Simulation summary

Compound; Symmetry; System; lab value; Functional; Remark; Result
In2BAl2Sb5; Imm2; -; -; PBEsol; -; lowest ω_opt(Γ) (< 0 if imaginary) 38.68 1/cm
La2YScO6; P-6m2; -; -; r2SCAN+D3(BJ)-ATM; -; theoretical min. direct gap 2.079 eV
Cd3PClI2; Pm; -; -; r2SCAN; -; formation energy from the elements -0.73 eV atom⁻¹
LaRu2P2; Fmmm; -; LaRu2P2 (I4/mmm): band gap 0 eV (a metal, no gap); HSE06; -; theoretical band gap 0.00 eV
NbMo2Cu; Ama2; -; -; PET-OMAD-S (machine-learned potential); -; "Voigt–Reuss–Hill shear modulus 73.38 GPa; VRH-averaged elastic modulus E 196.1 GPa; isotropic Poisson ratio (VRH) 0.336; longitudinal sound speed in the polycrystalline material 5.540 km/s; transverse sound velocity v_t of the polycrystalline aggregate 2.751 km/s; θ_D^el 373.4 K"
Zr2Si; I4/mcm; +1.6% biaxial strain in the (001) plane, other dimensions held; -; LDA; -; density of states within about 0.2 eV of the Fermi energy 0.512 states/eV per atom
IrCu4Al5; P4/m; -; -; OFR2; -; mean atomic volume 12.9 Å3/atom
AsSeCl; P3m1; +3% biaxial strain in the (0001) plane; -; HSE06+D3; -; mean atomic volume 25.2 Å3/atom
Au2Pt; Immm; -; -; r2SCAN+D3(BJ)-ATM; -; mean atomic volume 16.6 Å3/atom
TiNbCu4; Immm; -; -; HISS; -; mean atomic volume 13.4 Å3/atom
Hf4PtS6Se4; P3m1; -; -; rVV10; -; hole effective mass m_h* harmonically averaged over directions 2.065 m_e
Hf3RuZn2; P4/mmm; -; -; vdW-DF2; -; mean atomic volume 18.5 Å3/atom
Pb4SSe2Te; P4/mmm; +1% biaxial strain in the (001) plane; -; ωB97X; -; theoretical min. direct gap 4.328 eV
Pd3Cu; Pm-3m; -; -; r2SCAN; -; "theoretical density 11.25 g/cm^3; average nearest-neighbor distance 2.714 Å; unit-cell parameter a 3.838 Å; Cu-site bond length averaged over the 12 nearest neighbours 2.714 Å"
KNa4F5; R-3m; -; -; PBEsol; -; mean atomic volume 13.5 Å3/atom
Ag2MnPbSe4; I-42m; -; -; r2SCAN; -; formation energy from the elements -0.38 eV atom⁻¹
Na2HfSO6; R-3; -; -; HSE06; -; mean atomic volume 10.0 Å3/atom
YNbN2; P63/mmc; +1.5% biaxial strain in the (0001) plane; -; r2SCAN; -; strain along the (0001) plane normal -0.698 %
Ti5Ru; Cmmm; -; -; HISS; -; mean atomic volume 16.1 Å3/atom
alpha-Ta; -; +1% uniaxial strain along [001]; unstrained Ta (Im-3m): volume 18.01 Å³/atom (diffraction); PBEsol; -; mean atomic volume 17.7 Å3/atom
Ag3AuSe2; R32; -1% uniaxial strain along [11-20]; unstrained Ag3AuSe2 (I4132): band gap 0.9 eV (powder, diffuse reflectance); r2SCAN-L; doubtful: the gap is so narrow that the bands may be crossed or inverted; theoretical min. direct gap 0.531 eV
NiAu2CuSn2; Immm; -; -; r2SCAN; -; "unit-cell parameter a 3.951 Å; length of lattice vector b 4.202 Å; cell length c 12.73 Å; theoretical density 11.84 g/cm^3; average nearest-neighbor distance 2.673 Å; min. Ni–1NN distance 2.717 Å"
Nb10GaGe; C2/m; -; -; PET-MAD-S 1.6 (machine-learned potential); -; "transverse sound velocity v_t of the polycrystalline aggregate 2.308 km/s; θ_D^el 297.4 K"
Eu4AgAs; Cmmm; -; -; optB88-vdW+U; doubtful; density of states within about 0.2 eV of the Fermi energy 0.719 states/eV per atom